DFT results

In₄AlGa₃N₇P (space group #6)
functional: GFN1-xTB (tight binding)
volume: 15.9 Å³/atom

In₄Te₂SeS (space group #6)
functional: PBE+D3(BJ)
volume: 31.6 Å³/atom

GeSi₂N₄ (space group #6), uniaxial strain ∥ [100]: +0.8%
functional: PET-MAD-S 1.6 (machine-learned potential)
volume: 11.1 Å³/atom

Ge₂SiN₄ (space group #6)
functional: MACE-MPA-0 (machine-learned potential)
volume: 11.9 Å³/atom

Sn₂Cd₂Se₃Te (space group #47)
functional: PBE
volume: 26.9 Å³/atom

Be3GaPBi2 (space group P-6m2)
functional: PET-MAD-S 1.6 (machine-learned potential)
volume: 20.3 Å³/atom

tungsten(VI) sulfide (WS₃) (space group #221), (111) in-plane biaxial strain of +2.4%
functional: optB88-vdW
volume: 26.2 Å³/atom

Na₂Pt (space group #194)
functional: optB88-vdW
volume: 21.3 Å³/atom

Ga₂PAs (space group #115)
functional: GFN1-xTB (tight binding)
volume: 23.2 Å³/atom

IrPt (space group #166), (101̄0) in-plane biaxial strain of +3%
functional: r2SCAN
volume: 15.3 Å³/atom

Ge₅SiN₈ (space group #6), (001) in-plane biaxial strain of -1.2%
functional: PET-OMat-S (machine-learned potential)
volume: 12.1 Å³/atom

NbMoN₂ (space group #25), (001) in-plane biaxial strain of -3.6%
functional: PBE
volume: 10.0 Å³/atom

bcc elemental magnesium
functional: PBEsol
volume: 22.4 Å³/atom
experimental value: Mg (P63/mmc): volume = 23.79 Å³/atom (diffraction)

La₂Cl₃I₃ (space group #38), uniaxial strain ∥ [100]: +0.75%
functional: MACE-MPA-0+D3(BJ) (machine-learned potential)
volume: 32.0 Å³/atom

HfSnO₄ (space group #6)
functional: LDA
volume: 10.9 Å³/atom

MgZnSn₂O₆ (space group #146)
functional: PBE
volume: 11.8 Å³/atom

Pb₂SnTaO₆ (space group #123)
functional: PBEsol
volume: 13.6 Å³/atom

SrCdF₄ (space group #123)
functional: PET-MAD-S 1.6 (machine-learned potential)
volume: 14.5 Å³/atom

AlB₅N₆ (space group #187)
functional: PBE+D3(BJ)
volume: 9.8 Å³/atom

bismuth antimonide (BiSb) (space group #186)
functional: AM05
volume: 41.4 Å³/atom

HfZrAs₂P₂ (space group #6), uniaxial strain ∥ [100]: +1.2%
functional: PET-MAD-S 1.6 (machine-learned potential)
volume: 18.0 Å³/atom

LuAlHfO₅ (space group #38), under an applied pressure of 6 GPa
functional: PET-OMAD-S+D3(BJ) (machine-learned potential)
volume: 12.2 Å³/atom

In₂SiGeO₇ (space group #8), uniaxial strain ∥ [001]: -0.8%
functional: PBEsol
volume: 12.4 Å³/atom

SnGeS₂ (space group #31), under an applied pressure of 4 GPa
functional: rVV10
volume: 21.8 Å³/atom

In3Ga4P7 (space group R3m), -3% biaxial strain in the (0001) plane
functional: GFN1-xTB (tight binding)
volume: 22.8 Å³/atom

Ca₂FeMoBi₄ (space group #115), under an applied pressure of 4.5 GPa
functional: MACE-MPA-0 (machine-learned potential)
volume: 24.6 Å³/atom

ScGaN₂ (space group #123)
functional: SevenNet-0 (machine-learned potential)
volume: 10.8 Å³/atom

Ga₂AlP₂Sb (space group #156)
functional: PET-OMat-S (machine-learned potential)
volume: 23.6 Å³/atom

TaNbC2 (space group P-6m2), +2.4% biaxial strain in the (11-20) plane
functional: PBE
volume: 12.0 Å³/atom

MnP-type zirconium monotelluride (space group #62), uniaxial strain ∥ [100]: -0.5%
functional: PBE
volume: 24.5 Å³/atom
experimental value: unstrained ZrTe (Pnma): volume = 24.20 Å³/atom (293 K, diffraction)

CsAgMnF6 (space group Imma)
functional: PBE+U
volume: 17.8 Å³/atom

zinc blende cadmium monosulfide
functional: PBE+D3
volume: 24.8 Å³/atom
experimental value: volume = 24.81 Å³/atom (diffraction)